MACE-MPA-0 (machine-learned potential) run on MoTiSi2 (space group P21/m, #11), -1.2% uniaxial strain along [001] (remark: doubtful: it relaxed to a cell whose proportions differ from the given one's by over 8%) finished: mean atomic volume = 14 Å3/atom
PET-OMAD-S (machine-learned potential) run on Pb4SnSeTe4 (space group R3m, #160) finished: mean atomic volume = 32 Å3/atom
PET-OMAD-S (machine-learned potential) run on Hg4ZnSeTe4 (space group R3m) finished: mean atomic volume = 32 Å3/atom
LDA run on AlGaN2 (space group P3m1, #156), +1.5% biaxial strain in the (10-10) plane finished: mean atomic volume = 11 Å3/atom
PBE run on CuAl2 (space group P-3m1, #164), +3% biaxial strain in the (11-20) plane finished: mean atomic volume = 15 Å3/atom; vs expt.: unstrained CuAl2 (I4/mcm): volume 14.96 Å³/atom (diffraction)
r2SCAN run on Hg3Sb2 (space group Pn-3m, #224) finished: mean atomic volume = 32 Å3/atom
PBE run on Al2Sc2InYN6 (space group C2, #5), -0.8% uniaxial strain along [010] finished: mean atomic volume = 11 Å3/atom
PBEsol run on Heusler AlRu2Ti (space group Fm-3m, #225) finished: mean atomic volume = 14 Å3/atom
PET-MAD-S 1.6 (machine-learned potential) run on Nb3HfN4 (space group Pmm2, #25) finished: mean atomic volume = 11 Å3/atom
r2SCAN run on Ti3Al3C5 (space group P63/mmc), +1% biaxial strain in the (0001) plane finished: mean atomic volume = 11 Å3/atom
SevenNet-0+D3(BJ) (machine-learned potential) run on NbScAs2 (space group P-6m2, #187), at 10 GPa finished: mean atomic volume = 17 Å3/atom
SevenNet-0 (machine-learned potential) run on Cu2CoSiS4 (space group I-42m) finished: mean atomic volume = 18 Å3/atom; vs expt.: volume 17.87 Å³/atom (diffraction)